When cubic Ba₂ZrTiO₆ (Fm-3m) is calculated with r2SCAN (remark: doubtful: it includes the strain energy of another functional's geometry), the relative energy vs. the P4/mmm polymorph is -17.57 meV atom⁻¹. We ran HSE06@PBE on trigonal In₂YAlN₄ (P3m1) and found that its calculated bandgap energy is 1.60 eV. We ran r²SCAN+rVV10 on orthorhombic CrMoN₂ (Pmm2) and found that its N(E) within ~0.2 eV of E_F is 0.611 states/eV per atom. We ran TPSS on orthorhombic Hf₂TiMoSi₄ (Pmmm) (remark: doubtful: it includes the strain energy of another functional's geometry) and found that its E_form is -0.40 eV per atom. When rhombohedral HgLaTe₂ (R-3m) is calculated with SevenNet-0 (machine-learned potential), the E_form is -0.90 eV per atom. We ran HSE06@PBE on tetragonal YBiSbO₄Br (I4/mmm) (biaxial ε_∥ = +0.75%, (001) plane) and found that its calculated bandgap energy is 1.75 eV. When B1 PbTe is calculated with GW (G0W0@PBE), the calculated bandgap energy is 1.16 eV. When PbTe (Fm-3m) is measured, the band gap is 0.31 eV (rock salt, 300 K). When CsRbClI (R3m) is calculated with PET-OMAD-S (machine-learned potential), the atomic volume is 44.3 A^3/atom. We ran PBE on rhombohedral SbAlPAs (R3m) and found that its E_form is -0.10 eV per atom. When triclinic HFeO₂ (P-1) is calculated with PBEsol+U, the maximum site-projected spin moment is 4.204 μ_B. In the lab, HFeO2 (α (goethite), Pnma) shows an ordered moment of 4 μB (for Fe). We ran r2SCAN on monoclinic Ga₃InAs₃Sb (Cm) and found that its effective mass of electrons is 0.03 m0. When trigonal LuF₃ (P-3m1) is calculated with PBEsol (remark: without LO-TO splitting), the maximum zone-center phonon frequency (no LO-TO splitting) is 460 cm⁻¹. Measurements on LuF3 (Pnma) find a highest zone-centre phonon of 528 cm⁻¹ (295 K, polarized Raman).